UAu2Si2 (I4/mmm): calculated and measured properties

Band gap: lab: 0 eV (a metal, no gap) | calculated: optB88-vdW 0.00 eV; PBE 0.00 eV; PBEsol 0.00 eV; PBEsol+SOC 0.00 eV; LDA 0.00 eV; v2-sregTM 0.00 eV; r²SCAN 0.00 eV; HISS 0.00 eV; HSE06 0.00 eV
Lattice constant a: lab: 4.207 Å (8 K, X-ray powder diffraction); 4.223 Å (293 K, X-ray powder diffraction); 4.2 Å (tetragonal ThCr2Si2 type, single crystal, 30 K, single-crystal neutron diffraction) | calculated: PBEsol 4.136 Å
Lattice constant c: lab: 10.31 Å (single crystal, 295 K, single-crystal X-ray diffraction); 10.25 Å (ThCr2Si2 type, annealed at 500 C, X-ray powder diffraction); 10.29 Å (ThCr2Si2 type) | calculated: PBEsol 10.38 Å